Simulation summary

NbW7 (#123) (+3.6% [110] uniaxial strain, lateral dimensions fixed) was studied in SevenNet-0 (machine-learned potential), where its total energy per atom referenced to zero strain equals 22.26 meV atom⁻¹ and its uniaxial stress (+ tensile, − compressive) equals 11.69 GPa.
Measurements on Na2MgC2O6 (R-3) find a volume of 10.54 Å³/atom (diffraction). Within r2SCAN, eitelite Na2MgC2O6 is found to have a mean atomic volume of 10.3 Å^3/atom.
Within r2SCAN, Nb4VRu5 (#123) is found to have a mean atomic volume of 15.4 Å^3/atom.
Within TPSS, PbMg5S4Se2 (#156) (remark: doubtful: it includes the strain energy of another functional's geometry) is found to have a ΔEf of -1.26 eV/atom.
Ni3Ga (#139) (under uniaxial strain of -0.75% in the [110] direction) was studied in HSE06, where its density of states within about 0.2 eV of the Fermi energy equals 0.474 states/eV per atom, its mean magnitude of the group velocity on the Fermi surface equals 4.573 10⁵ m/s, its total energy per atom referenced to zero strain equals 0.258 meV atom⁻¹ and its uniaxial stress (+ tensile, − compressive) equals -1.007 GPa.
Experiment gives unstrained PdSe2 (layered pentagonal, Pbca) a band gap of 0.5 eV (optical transmission and reflection). Within AM05, 1T-PdSe2 ([0001]–[1-100] shear strain: +2.4%) is found to have a computed E_gap of 0.00 eV.
Within r2SCAN, Ba2Cu4Sn3Bi (#115) (-2% equibiaxial strain in (100)) is found to have a mean atomic volume of 23.6 Å^3/atom.
Ca3SeTe2 (#164) (cell parameters taken from Ca3STe2) was studied in MVS, where its computed E_gap equals 2.09 eV.
Within rMS-RPBEl, Ni4Cu5Sn3 (P3m1) is found to have a density of states within about 0.4 eV of the Fermi energy of 0.461 states/eV per atom.
Within PBEsol, BaCuSeF (P4/nmm) (on the lattice of SrCuSeF) (remark: doubtful) is found to have a mh* (harmonic average over directions) of 0.563 m_0.
Ba3RuFe2S9 (#164) was studied in OFR2 (remark: doubtful: it includes the strain energy of another functional's geometry), where its ΔEf equals -1.03 eV/atom.
NdSCl (#129) was studied in LDA (VWN), where its net spin moment equals 1.00 μB/atom.
Within r2SCAN, ZrTi2GeO8 (#8) (under 5 GPa) is found to have an electron effective mass m* of 1.15 m_0.
Within HSE06+D3, Ga8TeSe4S3 (#156) (under 1 GPa) is found to have a computed E_gap of 1.12 eV.
In experiments on BaF2 (Fm-3m) at ambient pressure, the refractive index is 1.42 (at 10000 nm). BaF2 (#194) (under 12 GPa) was studied in WC, where its strong-absorption edge at α = 10 × 10⁴ cm⁻¹ equals 7.244 eV, its 589 nm reflectivity equals 7.628 %, its n(589 nm) equals 1.763, its k at 589 nm equals 0.000, its n(193 nm) equals 2.032 and its k at 193 nm equals 0.000.
In experiments on AlP (F-43m), the formation enthalpy is -39.8 kcal/mol (298 K). AlP (#194) was studied in RPA@r2SCAN (remark: doubtful: it includes the strain energy of another functional's geometry), where its ΔEf equals -0.49 eV/atom.
Within PBEsol, Ga4BN2P3 (R3m) is found to have a density of states within about 0.2 eV of the Fermi energy of 0.083 states/eV per atom.
Within PBEsol, CdHgZnTe3 (#107) (under 1 GPa) is found to have a density of states within about 0.2 eV of the Fermi energy of 0.452 states/eV per atom.
Within r2SCAN, Hf5C4O (#166) (under uniaxial strain of -1% in the [11-20] direction) is found to have a mean atomic volume of 12.3 Å^3/atom.
TiMo3 (Fm-3m) was studied in SCAN, where its density of states within about 0.2 eV of the Fermi energy equals 0.779 states/eV per atom and its mean magnitude of the group velocity on the Fermi surface equals 5.804 10⁵ m/s.
V8Ga4BC3 (#160) (+1.6% equibiaxial strain in (0001)) was studied in PET-MAD-S 1.6 (machine-learned potential), where its total energy per atom referenced to zero strain equals 4.986 meV atom⁻¹ and its ⟨σ∥⟩ (tension positive) equals 4.013 GPa.
PbSnZnSe3 (P3m1) was studied in PBEsol (remark: doubtful: the gap is so narrow that the bands may be inverted), where its electron effective mass m* equals 0.43 m_0.
Within SOGGA, Pb2Lu2O5 (P4/mmm) (on the lattice of Ba2Lu2O5) is found to have a mh* (harmonic average over directions) of 0.521 m_0, an elastic tensor component C11 of 88.49 GPa, an elastic tensor component C12 of 164.7 GPa, an elastic tensor component C13 of 56.32 GPa and an elastic tensor component C33 of 112.6 GPa.
Within PBEsol, Mg2SeS (P-4m2) (-2% uniaxial strain along [100]) is found to have a mean atomic volume of 24.1 Å^3/atom.